{"compound": "GeSb₂Se₄", "system": "freestanding sheet", "method": "LDA", "remark": "doubtful", "CBM depth below vacuum [eV]": 4.80}
{"compound": "TiSiC₂", "space_group": "R3m", "method": "PBEsol", "cell length a [Å]": 3.169, "unit cell dimension c [Å]": 15.99, "ρ [g cm⁻³]": 3.580, "mean distance to the closest neighbouring atom [Å]": 1.928, "minimum distance from Ti to its nearest neighbors [Å]": 1.991, "distance from titanium to the furthest atom in its first coordination sphere [Å]": 2.068}
{"compound": "Ga3PAsSb", "space_group": "Imm2", "system": "-0.5% biaxial strain in the (001) plane", "method": "PBEsol", "cell length a [Å]": 4.036, "b-axis length [Å]": 4.038, "unit cell dimension c [Å]": 17.28, "ρ [g cm⁻³]": 5.152, "mean distance to the closest neighbouring atom [Å]": 2.450, "minimum distance from Ga to its nearest neighbors [Å]": 2.401}
{"compound": "NbWV₂O₈", "space_group": "Cmm2", "method": "LAK", "DOS near EF (about ±0.4 eV) [states/eV per atom]": 0.187, "spin polarization around the Fermi energy [%]": 29.65, "largest atomic spin magnetic moment [Bohr magnetons]": 1.675}
{"compound": "Nb2CSi", "space_group": "Pmmn", "system": "at 12 GPa", "method": "LDA", "DOS near EF (about ±0.2 eV) [states/eV per atom]": 0.577}
{"compound": "α-MgH₂", "method": "PW91", "mh* (harmonic average over directions) [mₑ]": 1.001}
{"compound": "Mo₆CoCu", "space_group": "Pm-3", "method": "PBEsol", "cell length a [Å]": 4.843, "ρ [g cm⁻³]": 10.20, "mean distance to the closest neighbouring atom [Å]": 2.483}
{"compound": "Sr2Ta2O7", "space_group": "Fd-3m", "method": "PBE", "mh* (harmonic average over directions) [mₑ]": 1.373, "G_VRH [GPa]": 96.50, "polycrystalline Young's modulus (Hill) [GPa]": 239.3, "C11 [GPa]": 258.4, "C12 [GPa]": 100.6}
{"compound": "VSn₂S₆", "system": "freestanding sheet", "method": "PBE", "magnetic moment [μB per atom]": 0.00}
{"compound": "ordered Hg₀.₅Cd₀.₅Cl₂", "system": "freestanding sheet", "method": "PBEsol", "computed direct gap Eg,dir [eV]": 2.752}
{"compound": "CdCoBr₄", "system": "freestanding sheet, ε_biax = -2% in plane", "method": "PBE", "magnetic moment [μB per atom]": 0.50}
{"compound": "4H-Ag", "space_group": "P63/mmc", "experiment": "Ag (Fm-3m): bulk modulus = 101 GPa", "method": "EAM (force field)", "K0 [GPa]": 104}
{"compound": "Sb₂S₃", "system": "freestanding sheet", "method": "HSE06@PBE", "IP [eV]": 5.67}
{"compound": "InGa2AlSe6", "space_group": "R3", "system": "+1.6% biaxial strain in the (0001) plane", "method": "PBE", "computed VBM–CBM gap [eV]": 0.00}
{"compound": "gamma-TiAl", "system": "uniaxial ε_[100] = +2%, ε⊥ = 0", "method": "PBEsol", "remark": "without LO-TO splitting", "highest optical phonon frequency at Γ [cm⁻¹]": 301}
{"compound": "AgIn₂Sn₂", "space_group": "I4mm", "system": "(001) biaxial strain, ε = -0.75%", "method": "PBE+D3(BJ)", "volume per atom [Å³ per atom]": 24.6}
{"compound": "GaAlPSb", "space_group": "Pmm2", "method": "PBEsol", "G_VRH [GPa]": 37.26, "polycrystalline Young's modulus (Hill) [GPa]": 94.13, "polycrystalline Poisson's ratio ν (Hill average)": 0.263, "Vickers hardness predicted by an empirical model [GPa]": 5.627, "polycrystalline longitudinal sound velocity [km/s]": 5.212}
{"compound": "ZrTaWN₃", "space_group": "P3m1", "system": "at 20 gigapascals", "method": "r²SCAN", "ΔV/V0 [%]": -5.337}
{"compound": "cubic Na₃Bi", "method": "PET-OMat-S (machine-learned potential)", "remark": "without LO-TO splitting", "highest optical phonon frequency at Γ [cm⁻¹]": 147}
{"compound": "PrHg₂", "space_group": "P6/mmm", "system": "+1.2% [1-100]/[0001] shear strain", "method": "SCAN", "remark": "not the ground state; doubtful: it relaxed to a cell whose proportions differ from the given one's by over 8%", "magnetic moment [μB per atom]": 0.86}
{"compound": "Ge₃N₄", "space_group": "I-43d", "system": "+1.5% (111) biaxial strain, out-of-plane dimension fixed", "method": "r²SCAN", "computed direct gap Eg,dir [eV]": 2.046}
{"compound": "FeCo₂Ni", "space_group": "P4/mmm", "method": "SevenNet-0 (machine-learned potential)", "volume per atom [Å³ per atom]": 10.2}
{"compound": "ordered ZnSe₀.₅Te₀.₅", "space_group": "R3m", "system": "(0001) biaxial strain, ε = +0.5%", "method": "PET-OMat-S (machine-learned potential)", "remark": "without LO-TO splitting", "highest optical phonon frequency at Γ [cm⁻¹]": 196}
{"compound": "InAl₂BAs₄", "space_group": "P3m1", "method": "PBEsol", "volume per atom [Å³ per atom]": 21.8}
{"compound": "ZnMnTe2", "space_group": "Cm", "method": "PBEsol", "largest atomic spin magnetic moment [Bohr magnetons]": 4.056}
{"compound": "Pt₂MnGa", "space_group": "Fm-3m", "method": "PBE", "volume per atom [Å³ per atom]": 15.0}
{"compound": "cubic NaTaO3", "space_group": "Pm-3m", "system": "+3% uniaxial strain along [001], other dimensions held", "experiment": "unstrained NaTaO3 (orthorhombic perovskite, Pnma): band gap = 4.0 eV", "method": "GW (G0W0@PBE)", "computed direct gap Eg,dir [eV]": 4.089}
{"compound": "TlBiSe₂", "space_group": "R-3m", "method": "vdW-DF-cx", "volume per atom [Å³ per atom]": 30.0}
{"compound": "ordered Mg₀.₅Zn₀.₅O", "space_group": "P3m1", "system": "ε_[1-100] = -1.5%, uniaxial", "method": "PBE", "remark": "without LO-TO splitting", "highest optical phonon frequency at Γ [cm⁻¹]": 520}
{"compound": "IrPtGeSi", "space_group": "Pm", "system": "(001) biaxial strain, ε = -3%", "method": "PET-OMAD-S (machine-learned potential)", "energy relative to the unstrained structure [meV/atom]": 27.42, "⟨σ∥⟩ (tension positive) [GPa]": -10.04}
{"compound": "K₄Li₂AsP", "space_group": "Amm2", "system": "(001) biaxial strain, ε = +1.5%", "method": "optB88-vdW", "computed VBM–CBM gap [eV]": 0.79}
{"compound": "V₂Rh₄O₉", "space_group": "Pbam", "method": "PBE+U", "volume per atom [Å³ per atom]": 11.9}